With r²SCAN0, we obtain for CaCdO<sub>2</sub> in P4/mmm a calculated energy band gap of 2.95 eV. As measured, Cd0.5Ca0.5O (alloy, Fm-3m) has an optical gap of 2.83 eV.